formula & space group & system & functional & remark & result & observed \\
\hline
monoclinic HfNbS$_4$ & P2/m & 2D sheet, thickness 1 layer & PET-OMAD-S (machine-learned potential) & doubtful: it includes the strain energy of another functional's geometry & formation enthalpy -1.29 eV per atom & - \\
monoclinic HfTi$_3$O$_8$ & Cm & - & GGA-PBEsol & - & a-axis lattice constant 10.52 Å; length of lattice vector b 3.834 Å; c-axis length 7.633 Å & - \\
rhombohedral Cu$_2$InAlO$_4$ & R-3m & - & SevenNet-0 (machine-learned potential) & - & K$_0$ 139 GPa & - \\
monoclinic BiSb$_3$Te$_6$ & Cm & neutral vacant Te site (VTe) (site 2 of 6), supercell of 30 atoms & r2SCAN meta-GGA & - & electronic density of states near the Fermi level (within about 0.4 eV) 0.118 states/eV per atom & - \\
trigonal Zr$_2$Sn$_2$S$_7$Se & P3m1 & - & PET-OMat-S+D3(BJ) (machine-learned potential) & - & c$_{44}$ 9.84 GPa; ν (Hill average) 0.245 & - \\
InCu3O2 & R-3m & (0001) surface, 6.5 Å film & GGA-PBEsol & - & average nearest-neighbor distance 1.915 Å; film thickness t from the outermost nuclear positions 4.060 Å; minimum interatomic distance 1.824 Å & - \\
hexagonal TaNb$_2$V$_3$N$_6$ & P-6m2 & - & PET-OMAD-S (machine-learned potential) & - & c$_{44}$ 206.9 GPa & - \\
Sb & - & (0001) film, about 7 Å thick & GGA-PBEsol & - & a-axis lattice constant 4.327 Å; average nearest-neighbor distance 2.921 Å; thickness between the outermost atoms 5.220 Å & - \\
tetragonal BaPtSi$_3$ & I4mm & substitutional Rb on the Ba site (RbBa), 1/5 substitution & r2SCAN+SOC & - & electronic density of states near the Fermi level (within about 0.4 eV) 0.320 states/eV per atom & - \\
tetragonal TiN & I4/mmm & neutral vacant Ti site (VTi), +0.75% biaxial strain in the (001) plane, 54-atom supercell & GGA-PBEsol & - & mean outward relaxation of the nearest neighbours around the defect 0.056 Å; maximum displacement of a host atom from its unrelaxed position 0.075 Å & - \\
orthorhombic Ti$_2$Nb$_3$CN$_4$ (010) surface & Immm & slab thickness = 6.5 Å & SevenNet-0 (machine-learned potential) & - & γ$_{surf}$ 1.04 J m-2 & - \\
half-Heusler ZrCoSb & F-43m & neutral Sb antisite on the Co site (SbCo), supercell of 24 atoms & GGA-PBE & doubtful: the moment doesn't fit the electron count, so bands are partly filled on this k-mesh & net μ$_{spin}$ per cell 0.646 μ_B; largest atomic spin magnetic moment 0.092 μ_B & - \\
monoclinic CsVAs$_2$Te$_7$ (100) surface & C2 & slab thickness = 15.9 Å & PET-OMat-S (machine-learned potential) & - & γ$_{surf}$ 0.18 J m-2 & - \\
hexagonal In$_2$GaAlO$_6$ & P-6m2 & neutral Al antisite on the In site (AlIn), supercell of 40 atoms & HSE06@PBE & - & calculated largest energy gap near the Fermi level 3.334 eV; calculated gap between the highest occupied and lowest unoccupied levels 3.334 eV & - \\
trigonal GeSi$_5$ & P3m1 & - & HSE06@PBE & - & calculated minimum direct band gap 2.012 eV & - \\
trigonal Al$_3$PAsSb & P3m1 & neutral vacant Al site (VAl) (next to 1 As and 3 Sb), supercell of 24 atoms & GGA-PBE & - & calculated gap between the highest occupied and lowest unoccupied levels 0.000 eV & - \\
TaNbC & - & (11-20)-oriented film, ca. 9 Å thick & GGA-PBE & - & E$_{vac}$ − E$_F$ 3.52 eV & - \\
face-centered cubic Pd & - & - & PW91 & - & electronic density of states near the Fermi level (within about 0.2 eV) 2.100 states/eV per atom; mean Fermi speed 2.929 10⁵ m/s & - \\
hexagonal BN & P-6m2 & - & HSE06 hybrid DFT & - & calculated band gap 5.65 eV & optical gap = 6.04 eV (deep-UV cryogenic micro-photoluminescence of the exciton) \\
rhombohedral Al$_2$NP (11-20) surface & R3m & slab thickness = 6.9 Å & PBE+D3 & - & EA 3.91 eV & - \\
monoclinic TiSnS$_4$ & C2/m & 2D sheet, thickness 1 layer & DFT-LDA & doubtful & E$_{vac}$ − E$_F$ 6.51 eV & - \\
rhombohedral Ca$_2$N (11-20) surface & R-3m & slab thickness = 10.7 Å & GGA-PBE & - & electronic density of states near the Fermi level (within about 0.2 eV) 0.359 states/eV per atom & - \\
SrCdSbF & P4/nmm & (100) surface, 4.4 Å film & RPBE & - & EA 2.63 eV & - \\
monoclinic HfZrSe$_3$Te & Pm & 2D sheet, 2L & PBE+D3(BJ) & doubtful & electronic density of states near the Fermi level (within about 0.2 eV) 0.124 states/eV per atom & - \\
B2 CoAl & Pm-3m & (110) surface, 6.0 Å film & GGA-PBE & - & E$_{vac}$ − E$_F$ 4.79 eV & - \\
NbMo & Cmmm & (010) surface, 13.8 Å film & AM05 & - & E$_{vac}$ − E$_F$ 4.15 eV & - \\
CdHgTe2 & P3m1 & (11-20) surface, 4.6 Å film & HSE06 hybrid DFT & - & calculated band gap 2.60 eV & - \\
rhombohedral NaYF$_4$ (11-20) surface & R-3m & slab thickness = 7.7 Å & WC & doubtful: it includes the strain energy of another functional's geometry & γ$_{surf}$ 0.46 J m-2 & - \\
orthorhombic Li$_4$AlTaO$_6$ (010) surface & Amm2 & slab thickness = 5.2 Å & DFT-LDA & - & EA 2.43 eV & - \\
BiSbTe3 & R3m & sheet, 3 layers & r2SCAN+rVV10 & doubtful & VBM depth below vacuum 4.92 eV & - \\
vacancy-ordered double perovskite Rb$_2$SnCl$_6$ & - & - & GGA-PBEsol & - & mean atomic volume 28.6 Å^3/atom & volume = 28.94 Å³/atom (diffraction) \\
GaAlO3 & Pmn21 & - & r2SCAN meta-GGA & - & calculated minimum direct band gap 3.214 eV & GaAlO3 (alloy, R-3c): band gap = 6.45 eV (film, XPS energy-loss onset) \\